Li4MgN6Si2Sr2 [C2/m] was studied in r2SCAN, where its calculated VBM–CBM gap equals 3.50 eV. Within HSE06, Bi2OS2 [P4/nmm] is found to have a calculated VBM–CBM gap of 1.28 eV. Experimentally, Bi2OS2 (P4/nmm) has a band gap of 0.99 eV (tetragonal layered, CeOBiS2 type, powder, diffuse reflectance). Within r²SCAN+U, Bi2FeGaO6 [P1] is found to have a calculated VBM–CBM gap of 2.55 eV. Within r²SCANh, B6CdO18SnSr6 [R-3] is found to have a calculated VBM–CBM gap of 5.42 eV. Ir2Pr8Ru3 [C2/m] was studied in r2SCAN (remark: 4f levels left out), where its calculated VBM–CBM gap equals 0.00 eV. spinel ZnIn2O4 [Fd-3m] was studied in r2SCAN, where its calculated VBM–CBM gap equals 1.92 eV. Ba6ZrS8 [Fm-3m] was studied in HSE06, where its calculated VBM–CBM gap equals 3.17 eV. Cd2P4SiSn [I-4] was studied in G0W0 with spin-orbit coupling, where its calculated VBM–CBM gap equals 1.97 eV.